When a neutral Pd vacancy defect (Vac(Pd)) in PdTe4 (space group P-1, no. 2) (30-atom cell, Pd-rich) is calculated with HSE06+D3(BJ) (remark: doubtful: it includes the strain energy of another functional's geometry), the energy of formation is 1.76 eV.
When the (110) facet of PtMo4Ta5 (space group P4/mmm, no. 123) (4.6 Å film) is calculated with HSE06, the computed band gap is 0.00 eV.
We ran PBEsol on the (311) surface of Mn3Pt (space group Pm-3m) (6.5 Å film) (remark: doubtful) and found that its mean NN distance is 2.497 Å, its vertical distance between the film's topmost and bottommost nuclei is 5.870 Å and its shortest nearest-neighbor distance is 2.461 Å.
When the (110) facet of Au2NiLa (space group Cmcm, no. 63) (11.5 Å film) is calculated with PET-OMat-S (machine-learned potential), the surface energy γ is 1.08 J m-2.
We ran r2SCAN on a neutral At vacancy defect (Vac(At)) in Tl3OAt (space group P63/mmc, no. 194) (30-atom cell, from the pure elements) and found that its energy of formation is 2.77 eV.
When TiTa2SiC4 (space group P3m1, no. 156) is calculated with PET-OMAD-S (machine-learned potential), the formation enthalpy is -0.03 eV per atom.
We ran PET-OMat-S (machine-learned potential) on a neutral Sb vacancy defect (Vac(Sb)) (site 2 of 6) in Al3In4AsSb6 (space group P1, no. 1) (28-atom cell, from the pure elements) and found that its energy of formation is 2.46 eV.
We ran r2SCAN on GaIn2N3 (space group P31m, no. 157) (remark: doubtful) and found that its k at 193 nm is 0.964.
We ran r2SCAN on the (10-11) facet of AuRh2Y4 (space group R-3m, no. 166) (4.1 Å film) and found that its surface energy γ is 1.10 J m-2.
When a neutral Se vacancy defect (Vac(Se)) (next to 2 Mg and 4 Pb) in PbMgSe2 (space group P-1, no. 2) (32-atom cell, from the pure elements) is calculated with LDA (remark: doubtful: it includes the strain energy of another functional's geometry), the energy of formation is 2.67 eV.
We ran PBEsol on Pd replacing Ni (Pd(Ni)) in tetrataenite (FeNi) (1 in 16) and found that its average DOS within approximately ±0.4 eV of the Fermi level is 0.819 states/eV per atom, its electron spin polarization in an energy window around EF is -24.81 %, its cell spin magnetic moment is 50.84 μ_B and its maximum atom-resolved spin moment is 2.626 μ_B.
When a (101) film of Hf2Ni2Ga (about 12 Å thick (on the ordered crystal's own axes), with Fe for the outermost Ni) is calculated with r2SCAN, the average DOS within approximately ±0.2 eV of the Fermi level is 0.648 states/eV per atom, the electron spin polarization in an energy window around EF is 0.46 % and the maximum atom-resolved spin moment is 2.973 μ_B.
We ran HSE06 on Fr2CoF6 (space group Fm-3m) (remark: doubtful: the cells may be in different spin or electronic states, so their differences needn't come from the stated change) and found that its computed maximum gap around the Fermi energy is 1.998 eV, its computed HOMO-LUMO energy gap ΔEHL is 1.998 eV and its maximum atom-resolved spin moment is 0.968 μ_B.
We ran WC on the (010) surface of SrZnSn2 (space group P21/m) (4.5 Å film) (remark: doubtful) and found that its average DOS within approximately ±0.2 eV of the Fermi level is 0.725 states/eV per atom.
We ran HSE06 on a neutral H interstitial in Zr6VSb2 (space group P31m) (27-atom cell) and found that its average DOS within approximately ±0.4 eV of the Fermi level is 0.619 states/eV per atom.
We ran HSE06 on AuCsTe (space group Pmma, no. 51) and found that its lattice parameter a is 6.338 Å, its unit cell dimension b is 5.432 Å and its c is 7.363 Å. When it is measured, a = 6.211, b = 5.327, c = 7.172 Å (diffraction, on the paper's own axes).
When C15 Ir2La is calculated with LDA, the average DOS within approximately ±0.4 eV of the Fermi level is 0.731 states/eV per atom.
We ran PBEsol on HfZrAsP (space group P-6m2) and found that its formation enthalpy is -1.35 eV per atom.
We ran PBEsol on CsYCdBr6 (space group P312) and found that its c33 is 11.93 GPa, its c44 is 4.86 GPa, its polycrystalline Poisson's ratio ν (Hill average) is 0.343, its polycrystalline longitudinal sound velocity is 2.193 km s⁻¹, its vt (polycrystal) is 1.072 km s⁻¹ and its Debye temperature derived from elastic moduli is 105.2 K.
When the (010) surface of Sc2PtSn (space group P21/m) (8.8 Å film) is calculated with PBEsol, the surface energy γ is 1.44 J m-2.
We ran PBEsol+DMFT on Sr2FeTaO6 (space group Fm-3m) (remark: not the ground state) and found that its highest long-lived on-site d-electron moment in the paramagnetic (PM) phase is 4.680 μ_B and its largest instantaneous d-shell moment m_inst is 4.709 μ_B.
When a neutral Al-on-Ge antisite (site 2 of 5) in Zr4AlGe7 (space group C2) (48-atom cell) is calculated with r2SCAN, the average DOS within approximately ±0.4 eV of the Fermi level is 0.221 states/eV per atom.
We ran rVV10 on ordered SbSe0.5S1.5 (space group Cm, no. 8) (remark: doubtful) and found that its hole conductivity effective mass (directional harmonic mean) is 0.300 mₑ.
We ran r2SCAN on the (100) facet of RuSrP (space group P4/nmm, no. 129) (4.0 Å film) and found that its surface energy γ is 1.19 J m-2.